Calculated properties

CrCuK$_{4}$S$_{4}$ (I222), -1% biaxial strain parallel to (001)
functional: DFT (PBEsol)
density of states within about 0.2 eV of the Fermi level: 0.461 states/eV per atom
spin polarisation near the Fermi level: 100 %
largest spin moment on one atom: 2.577 μB
energy relative to the unstrained cell: 0.832 meV/atom
mean in-plane stress, positive in tension: -0.462 GPa

CaF$_{6}$MnNa (C2/c)
functional: PBE+U
formation energy: -3.3 eV/atom

Au$_{2}$Sc (I4/mmm)
functional: PET-OMat-S (machine-learned potential)
formation energy: -0.8 eV/atom
expt.: formation enthalpy -250.2 kJ/mol (high-temperature direct synthesis calorimetry)

wurtzite GaP (P63mc)
functional: DFT (PBE)
shear modulus (Hill average): 50.11 GPa
Young's modulus (Hill average): 123.4 GPa
elastic constant C11: 149.6 GPa
elastic constant C12: 46.82 GPa
elastic constant C13: 30.51 GPa
expt.: GaP (F-43m): shear modulus 56.5 GPa, Young's modulus 142 GPa

GeSi$_{7}$ (Cmm2), pressurized to 4.5 GPa
functional: Tersoff (force field)
remark: without LO-TO splitting
highest zone-center phonon frequency: 608 cm-1

Au$_{3}$Se$_{2}$ (P-42$_{1}$m)
functional: DFT (r2SCAN)
density of states within about 0.2 eV of the Fermi level: 0.749 states/eV per atom

As$_{2}$AuCu$_{3}$ (P-4m2)
functional: DFT (PBE)
calculated band gap: 0.0 eV

nickel monosilicide (Pmmn), +3.6% biaxial strain parallel to (001)
functional: DFT (PBE)
longest distance from Ni to its first shell of neighbours: 2.730 Å
strain normal to the (001) plane: -1.688 %